Simulation summary

Q: What does PBEsol give for Ru3Zn in P-6m2 (-1% biaxial strain in the (10-10) plane) (remark: doubtful: differences from other cells or methods may come from unequal k-meshes, smearings or other settings; without LO-TO splitting)?
A: The highest-frequency Γ mode without LO–TO splitting is 296 cm⁻¹.

Q: What does r²SCAN give for trigonal calcium cadmium copper arsenide (Ca3Cd2Cu2As4) in P-3m1, #164 (-2.25% biaxial strain in the (11-20) plane, other dimensions held) (remark: without LO-TO splitting)?
A: The highest-frequency Γ mode without LO–TO splitting is 256 cm⁻¹.

Q: What does PBEsol give for cubic ordered Mg0.25Cd0.75 in Pm-3m, #221 (remark: without LO-TO splitting)?
A: The highest-frequency Γ mode without LO–TO splitting is 193 cm⁻¹.

Task: estimate the HSE06 result for VPt3 in Pm-3m (-3% uniaxial strain along [001]) (remark: without LO-TO splitting).
Answer: highest-frequency Γ mode without LO–TO splitting 213 cm⁻¹

Task: estimate the r²SCAN result for trigonal calcium cadmium antimonide (CaCd2Sb2) in P-3m1, #164 (remark: without LO-TO splitting).
Answer: highest-frequency Γ mode without LO–TO splitting 166 cm⁻¹

Q: What does PBEsol give for monoclinic BiAl2SbTe4 in P2/m, #10 (at 2 GPa) (remark: without LO-TO splitting)?
A: The highest-frequency Γ mode without LO–TO splitting is 265 cm⁻¹.

Q: What does PET-OMat-S (machine-learned potential) give for orthorhombic niobium titanium silicide (NbTi3Si4) in Pmm2, #25 (remark: without LO-TO splitting)?
A: The highest-frequency Γ mode without LO–TO splitting is 406 cm⁻¹.

Task: estimate the r²SCAN result for tetragonal ordered MgS0.5Se0.5 in P-4m2, #115 (remark: without LO-TO splitting).
Answer: highest-frequency Γ mode without LO–TO splitting 333 cm⁻¹

Q: What does LDA give for cubic intermetallic ZrCu2Ga in Fm-3m, #225 (remark: without LO-TO splitting)?
A: The highest-frequency Γ mode without LO–TO splitting is 219 cm⁻¹.

Task: estimate the LDA result for KNaZn2P2 in P4mm (on the lattice of RbNaZn2P2) (remark: without LO-TO splitting).
Answer: highest-frequency Γ mode without LO–TO splitting 296 cm⁻¹

Q: What does PET-MAD-S 1.6 (machine-learned potential) give for tetragonal hafnium germanide (Hf2Ge) in I4/mcm, #140 (+0.5% uniaxial strain along [110]) (remark: without LO-TO splitting)?
A: The highest-frequency Γ mode without LO–TO splitting is 234 cm⁻¹.

Task: estimate the HSE06 result for orthorhombic Al4NAs3 in Amm2, #38 (+3% biaxial strain in the (010) plane, other dimensions held) (remark: without LO-TO splitting).
Answer: highest-frequency Γ mode without LO–TO splitting 545 cm⁻¹

Q: What does rVV10 give for monoclinic NSe in C2/c, #15 (at 2 GPa) (remark: without LO-TO splitting)?
A: The highest-frequency Γ mode without LO–TO splitting is 744 cm⁻¹.

Q: What does PET-MAD-S 1.6 (machine-learned potential) give for trigonal indium cadmium gallium fluoride (InCdGaF6) in P312, #149 (remark: without LO-TO splitting)?
A: The highest-frequency Γ mode without LO–TO splitting is 503 cm⁻¹.

Task: estimate the r²SCAN result for trigonal lithium thallium zirconium fluoride (LiTlZrF6) in P312, #149 (-1.5% biaxial strain in the (0001) plane) (remark: without LO-TO splitting).
Answer: highest-frequency Γ mode without LO–TO splitting 577 cm⁻¹

Q: What does PBEsol give for monoclinic Ba2GeTe4 in P21/m, #11 (remark: without LO-TO splitting)?
A: The highest-frequency Γ mode without LO–TO splitting is 230 cm⁻¹.

Task: estimate the PET-OMat-S (machine-learned potential) result for orthorhombic intermetallic Ni2Sn in Pmmn, #59 (remark: without LO-TO splitting).
Answer: highest-frequency Γ mode without LO–TO splitting 261 cm⁻¹

Q: What does LDA+SOC give for tetragonal potassium copper carbide (KCuC2) in P4/mmm, #123 (remark: without LO-TO splitting)?
A: The highest-frequency Γ mode without LO–TO splitting is 1989 cm⁻¹.
In experiments on KCuC2 (P42/mmc), the highest zone-centre phonon is 1959 cm⁻¹ (powder, Raman).

Q: What does PBEsol give for tetragonal CdRb2F2Br2 in I4/mmm, #139 (on the lattice of Rb2CdF2Cl2) (remark: without LO-TO splitting)?
A: The highest-frequency Γ mode without LO–TO splitting is 311 cm⁻¹.

Task: estimate the PET-MAD-S 1.6 (machine-learned potential) result for tetragonal HgAu2GeTe4 in I-42m, #121 (remark: without LO-TO splitting).
Answer: highest-frequency Γ mode without LO–TO splitting 201 cm⁻¹

Q: What does HSE06 give for NiAs-type SnIr in P63/mmc, #194 (at 6 GPa) (remark: without LO-TO splitting)?
A: The highest-frequency Γ mode without LO–TO splitting is 189 cm⁻¹.

Task: estimate the SG4 result for Mg5ZnTe6 in P-31m (+2% uniaxial strain along [0001]) (remark: without LO-TO splitting).
Answer: highest-frequency Γ mode without LO–TO splitting 282 cm⁻¹

Q: What does HSE06 give for monoclinic scandium copper tin sulfide (ScCuSnS3) in P21/m, #11 (remark: without LO-TO splitting)?
A: The highest-frequency Γ mode without LO–TO splitting is 307 cm⁻¹.

Q: What does PBEsol give for tetragonal Cd4GeS5 in I4/mmm, #139 (remark: doubtful: differences from other cells or methods may come from unequal k-meshes, smearings or other settings; without LO-TO splitting)?
A: The highest-frequency Γ mode without LO–TO splitting is 252 cm⁻¹.

Task: estimate the r²SCAN result for monoclinic Y2C3N6 in C2/m, #12 (+2.4% biaxial strain in the (001) plane, other dimensions held) (remark: without LO-TO splitting).
Answer: highest-frequency Γ mode without LO–TO splitting 2077 cm⁻¹

Task: estimate the HSE06+D3 result for PNO2F6 in Cmmm (at 2 GPa) (remark: without LO-TO splitting).
Answer: highest-frequency Γ mode without LO–TO splitting 2614 cm⁻¹

Task: estimate the PET-OMAD-S (machine-learned potential) result for tetragonal ScInB2N4 in I-42m, #121 (remark: without LO-TO splitting).
Answer: highest-frequency Γ mode without LO–TO splitting 858 cm⁻¹

Q: What does vdW-DF-C09 give for Cs2K2OCl2 in I4/mmm (remark: without LO-TO splitting)?
A: The highest-frequency Γ mode without LO–TO splitting is 317 cm⁻¹.

Q: What does PBEsol give for trigonal gallium aluminum phosphide (GaAl2P3) in P3m1, #156 (at 1.5 GPa) (remark: without LO-TO splitting)?
A: The highest-frequency Γ mode without LO–TO splitting is 450 cm⁻¹.

Q: What does rVV10 give for 1T-vanadium disulfide (+2.25% shear strain between [11-20] and [0001]) (remark: without LO-TO splitting)?
A: The highest-frequency Γ mode without LO–TO splitting is 397 cm⁻¹.
When unstrained VS2 (P-3m1) is measured, the highest zone-centre phonon is 390 cm⁻¹ (powder, 5 K, far-infrared absorption in a CsI pellet).

Task: estimate the PBEsol result for hexagonal yttrium disilicide (YSi2) in P6/mmm, #191 (+3.6% uniaxial strain along [1-100]) (remark: without LO-TO splitting).
Answer: highest-frequency Γ mode without LO–TO splitting 445 cm⁻¹

Q: What does MACE-MPA-0 (machine-learned potential) give for TiTaGaC in P-3m1 (+1.5% biaxial strain in the (0001) plane) (remark: without LO-TO splitting)?
A: The highest-frequency Γ mode without LO–TO splitting is 565 cm⁻¹.